DFT results

When a neutral vacancy on the Mg sublattice in Au<sub>2</sub>Mg<sub>5</sub> (Ibam, #72) (Mg-rich chemical potentials) is calculated with r²SCAN, the E<sub>f</sub> is 1.0 eV.
When SbTe (P-3m1) is calculated with r²SCAN+D4, the equilibrium crystal shape (ECS) elongation is 1, the Wulff shape flatness is 2.58, the largest {hkl} Wulff area fraction is 55 %, the Wulff-averaged surface energy is 0.24 J m⁻² and the nanoparticle formation energy (size 5 nm) is -0.026 eV atom⁻¹.
We ran r²SCANh on KAg7Al8O16 (P1) and found that its theoretical E<sub>g</sub> (with SOC) is 2.34 eV, its density ρ is 5.12 g cm⁻³ and its ΔE vs. competing phases is 67 meV/atom.
We ran HSE06 on Nb<sub>2</sub>SrO<sub>6</sub> (Pnma, #62) and found that its theoretical direct band gap is 4.44 eV and its theoretical E<sub>g</sub> (with SOC) is 4.44 eV. When Nb2SrO6 (P21/c) is measured, the band gap is 4.18 eV (powder, UV-vis diffuse reflectance absorption edge).
We ran r²SCAN on a neutral O vacancy in MgSiO3 (Pbca) (O-rich) and found that its E<sub>f</sub> is 6.0 eV.
When Cu<sub>4</sub>Ca<sub>3</sub>Ba<sub>2</sub>Tl<sub>2</sub>O<sub>12</sub> (Tl-2234) is calculated with r²SCAN+rVV10, the atomic volume is 13 Å³ per atom.
We ran a hydrogen-like model (on r²SCAN's band mass) on interstitial Al in bixbyite In2O3 (Ia-3) (remark: a hydrogen-like estimate) and found that its donor level below the CBM is 0.03 eV and its deepest defect level measured from the nearest band edge is 0.23 eV.
We ran r²SCAN on LaSc2Si4 (Immm) and found that its mean formation energy of a set of vacancies is 1.23 eV.
When Rh<sub>3</sub>Mg<sub>2</sub>P (P4<sub>1</sub>32, #213) (spin-restricted) is calculated with r²SCAN, the density ρ is 7.24 g cm⁻³, the cohesion energy is 4.57 eV atom⁻¹ and the density of states at the Fermi level is 0.135 per eV per atom.
We ran r²SCAN on the (112) surface of Ir<sub>2</sub>Dy<sub>2</sub>Li (Immm, #71) and found that its work function Φ is 3.5 eV.
We ran HSE06 on K<sub>4</sub>TeO<sub>4</sub> (P-1, #2) and found that its theoretical direct band gap is 3.16 eV and its theoretical E<sub>g</sub> (with SOC) is 3.09 eV.
When a neutral Ga vacancy in HgGa4Sb4Te (Cm) is calculated with r²SCAN+rVV10, the ΔM<sub>tot</sub> per vacancy is 0.00 μ_B.
We ran r²SCAN on IrCo<sub>7</sub> (Fm-3m, #225) and found that its shear modulus μ is 106 GPa and its Young's modulus E is 273 GPa.
When the (114) surface of Bi<sub>2</sub>ZnCa (I4/mmm, #139) is calculated with r²SCAN, the γ<sub>surf</sub> is 0.5 J m⁻².
When Ge2SiO6 (Ibam) is calculated with a fit to the RPA's screening (on r²SCAN's bands), the screening parameter μ is 1.32 Å⁻¹.
We ran r²SCAN on the (111) surface of In<sub>3</sub>La (Pm-3m, #221) and found that its adsorption energy of the undissociated H<sub>2</sub> molecule with the r²SCAN meta-GGA is -0.17 eV.
We ran r²SCAN on Co<sub>6</sub>Ra<sub>7</sub>O<sub>19</sub> (C2/m, #12) and found that its theoretical band gap is 0.2 eV.
We ran r²SCAN+U on CrNaF<sub>4</sub> (P2<sub>1</sub>/c, #14) and found that its density ρ is 3.37 g cm⁻³ and its ΔE vs. competing phases is -8 meV/atom.
We ran a learned potential, in random cells that it relaxed and DFT didn't on TiPt2Cu (I4/mmm) (pair: Cu Ti) and found that its ordering energy ΔE<sub>ord</sub> from a machine-learned interatomic potential, in cells optimised with that potential and not with DFT is 116 meV/atom.
When CdY<sub>2</sub>S<sub>4</sub> thiospinel is calculated with HSE06, the theoretical direct band gap is 2.11 eV, the theoretical E<sub>g</sub> (with SOC) is 2.08 eV, the density ρ is 3.91 g cm⁻³ and the ΔE vs. competing phases is -1 meV/atom. When it is measured, the density is 3.94 g/cm³ (spinel, calculated from X-ray cell).
We ran HSE06 on Al<sub>2</sub>Mg<sub>2</sub>Te<sub>2</sub>S<sub>3</sub> (P-3m1, #164) and found that its theoretical band gap is 3.1 eV.
We ran r²SCAN on Rh<sub>3</sub>Mg<sub>2</sub>Sb (P-3m1, #164) and found that its shear modulus μ is 76 GPa and its Young's modulus E is 196 GPa.
When the (100) surface of SC16 GaAs (Pa-3) is calculated with r²SCAN+rVV10, the γ<sub>surf</sub> is 0.7 J m⁻². Measurements on GaAs (zinc-blende, F-43m) find a surface energy of 0.86 J/m² ((110) face).
When Y6BiSe3 (P21/m) is calculated with r²SCAN, the magnetization M is 0.0 μB per atom.
We ran r²SCAN+rVV10 on the (01-12) surface of Mo<sub>3</sub>N<sub>2</sub> (R-3m, #166) and found that its γ<sub>surf</sub> is 3.2 J m⁻².
We ran RPBE on the (111) surface of β-Pd<sub>3</sub>Mg (Pm-3m, #221) and found that its adsorption energy of atomic oxygen at the GGA-RPBE level is 1.01 eV, its RPBE adsorption energy of CO is -1.61 eV and its difference in adsorption energy (O minus CO) calculated with the RPBE functional is 2.616 eV.
We ran r²SCAN on CrB-type TaB (face: (0 1 0)) and found that its proportion of the equilibrium crystal habit covered by {010} faces is 11 %.
When the (001) surface of Cu3Au4 (I4/mmm) is calculated with r²SCAN, the γ<sub>surf</sub> is 1.0 J m⁻².
When Bi24TcSb7Se48 (Cm) is calculated with r²SCAN+rVV10, the ΔE<sub>f</sub> is -0.4 eV atom⁻¹.
When m-HfO<sub>2</sub> (spin-restricted) is calculated with r²SCAN+rVV10, the atomic volume is 11 Å³ per atom. Experimentally, HfO2 (P21/c) has a volume of 11.53 Å³/atom (diffraction).
We ran revTPSS on Ta3Cr8Al (P3m1) and found that its density ρ is 10.29 g cm⁻³ and its density of states at the Fermi level is 0.57 per eV per atom.
We ran r²SCAN on a single arsenic impurity atom in Mn<sub>3</sub>Ge<sub>5</sub> (P-4n2, #118) and found that its As solution energy E<sub>sol</sub> is -0.23 eV, its ΔH<sub>sol</sub>(As) at saturation is 0.38 eV and its change in supercell volume due to one As atom is 0.1 Å3.